First-principles data

1. NbLaPb2O6 [#87]: MN12-SX theoretical direct band gap 3.112 eV
2. Sc3GaAl2N6 [P-3m1], on the lattice of Sc3InAl2N6: SCAN0 theoretical direct band gap 4.243 eV
3. CdAlSbTe [R3m]: DD-RSH-CAM theoretical direct band gap 1.727 eV
4. TaNO [#109], (001) in-plane biaxial strain of +0.75%: HSE06 hybrid DFT theoretical direct band gap 2.977 eV; vs experimental value: unstrained TaNO (C2/m): smallest direct gap = 2.59 eV (powder, optical)
5. Te2O2I7Br [#1]: r²SCAN+rVV10 theoretical direct band gap 1.880 eV
6. Ca2BaO3 [#71]: Hartree-Fock+SOC theoretical direct band gap 12.02 eV
7. MgNa2BrClI2 [#71]: r2SCAN meta-GGA theoretical direct band gap 3.884 eV
8. Cu2InAlS2Se2 [C2]: HSE06 hybrid DFT theoretical direct band gap 1.786 eV
9. SnGeSi2O8 [C2/m]: B1WC theoretical direct band gap 4.386 eV
10. BiSbAlS4Br [Cm]: HSE06+D3(BJ) theoretical direct band gap 2.196 eV
11. Al3Ga4As7 [#160]: HSE06 hybrid DFT theoretical direct band gap 1.765 eV
12. 6H-carborundum [#186], (10-10) in-plane biaxial strain of +0.5%: HSE06 hybrid DFT theoretical direct band gap 4.140 eV; vs experimental value: unstrained SiC (cubic, F-43m): smallest direct gap = 6.0 eV (300 K)
13. diarsenic trioxide (As2O3) [#159], pressure: 10 GPa: HSE06 hybrid DFT theoretical direct band gap 3.452 eV; vs experimental value: As2O3 (monoclinic, P21/c) at ambient pressure: band gap = 4.0 eV
14. ZnCd6S7 [#160]: r²SCAN0 theoretical direct band gap 3.175 eV
15. Mg4SnSe5 [Immm]: DFT-LDA theoretical direct band gap 1.221 eV
16. germanium oxide (GeO2) [#9]: HSE06 hybrid DFT theoretical direct band gap 5.588 eV; vs experimental value: GeO2 (rutile, P42/mnm): band gap = 4.68 eV